First-principles data

* AgPt (Pmmm), 3 + 3 superlattice: EAM (force field) cell volume per atom 15.8 Å^3/atom
* CoNiSi2 (Pmm2): r²SCAN total magnetic moment per atom 0.12 μ_B/atom
* Pb4GeCSn2 (P-4m2), superlattice with a 2 + 2 repeat: LDA (remark: doubtful: it relaxed to a cell whose proportions differ from the given one's by over 8%) cell volume per atom 28.7 Å^3/atom
* Cs2AgBi (Cmcm): PBE formation energy -0.34 eV atom⁻¹
* tetragonal lead(II) titanate: PBE cell volume per atom 14.1 Å^3/atom [experimental value: volume 12.67 Å³/atom (158 K, diffraction)]
* HfZrTi2Ge4 (Pmm2), 1 + 1 superlattice: PET-MAD-S 1.6 (machine-learned potential) compression modulus 113 GPa
* Mg3Zn3S4Se2 (R3), superlattice with a 1 + 1 repeat: PET-MAD-S 1.6 (machine-learned potential) elastic tensor component C44 19.78 GPa, maximum zone-centre phonon frequency ω_max of the modelled cell 363.1 cm⁻¹, polycrystalline Poisson's ratio ν (Hill average) 0.327, polycrystalline longitudinal elastic wave velocity vl 5.188 km s⁻¹, S-wave velocity of the polycrystalline material 2.629 km s⁻¹, θD from the mean sound velocity 311.9 K
* PdPtNi2Ge4 (Pm), superlattice with a 2 + 2 repeat: PBE calculated density 9.671 g/cm^3, mean NN distance 2.426 angstrom, a 6.084 angstrom, unit cell dimension b 3.560 angstrom, c lattice constant 11.25 angstrom, lattice angle β of the conventional cell 90.00 degrees
* ordered Ge0.5Sn0.25Si0.25O2 (P1), superlattice with a 2 + 2 repeat: PBEsol cell volume per atom 15.5 Å^3/atom
* PbBi2Te4, sheet, two layers, parallel, Te over a deeper Te: rev-vdW-DF2 binding energy per unit area between the two layers 0.330 J/m2
* M-type lutetium orthotantalate: SCAN (remark: doubtful) CBM effective mass 1.72 m0
* MoSSe (P-6m2): PET-OMAD-S+D3(BJ) (machine-learned potential) formation energy -0.89 eV atom⁻¹
* Ti4Al2BiSb (Pmm2), superlattice with a 2 + 2 repeat: PBE mean nearest-neighbour (NN) distance of antimony for a coordination number of 12 2.947 angstrom
* ordered Sc0.5Al0.25Ga0.25N (Cm), superlattice with a 1 + 1 repeat: SevenNet-0 (machine-learned potential) formation energy -1.27 eV atom⁻¹
* ordered Sn0.125Ge0.125Si0.75 (P3m1), superlattice with a 2 + 2 repeat: HSE06 calculated electronic band gap 0.30 eV
* CsCl-type LiAg: PBE N(E) within ~0.4 eV of EF 0.298 states/eV per atom, isotropic shear modulus μ (Hill approximation) 14.02 GPa, E_VRH 37.84 GPa, elastic tensor component C11 47.33 GPa, elastic tensor component C12 39.09 GPa, elastic tensor component C44 29.78 GPa
* GaAlCO (P3m1): MACE-MPA-0 (machine-learned potential) compression modulus 137 GPa
* PtNiSi2 (Pmn21): PBEsol N(E) within ~0.4 eV of EF 0.271 states/eV per atom
* HfCrN2 (P-3m1): PET-OMat-S (machine-learned potential) cell volume per atom 10.7 Å^3/atom
* tungsten(IV) telluride, 2D slab, bilayer, 180° twist, Te above a hollow site: WC ionization energy 4.76 eV
* CuAu-ordered InGaSb2 (P-4m2), 1 + 1 superlattice: r²SCAN (remark: doubtful) isotropic shear modulus μ (Hill approximation) 24.32 GPa, E_VRH 61.46 GPa, polycrystalline Poisson's ratio ν (Hill average) 0.263, Vickers hardness (empirical model) 3.673 GPa, polycrystalline longitudinal elastic wave velocity vl 3.691 km s⁻¹, S-wave velocity of the polycrystalline material 2.092 km s⁻¹
* TiW2 (Fmmm): PET-OMat-S (machine-learned potential) cell volume per atom 16.2 Å^3/atom
* zirconium disulphide, 2D slab, 2L, θ = 180°, S aligned over a deeper S atom: LDA calculated direct gap Eg,dir 1.495 eV
* MoSTe, 2D slab, 180°-twisted bilayer, Te-on-S stacking: LDA (VWN) calculated electronic band gap 0.00 eV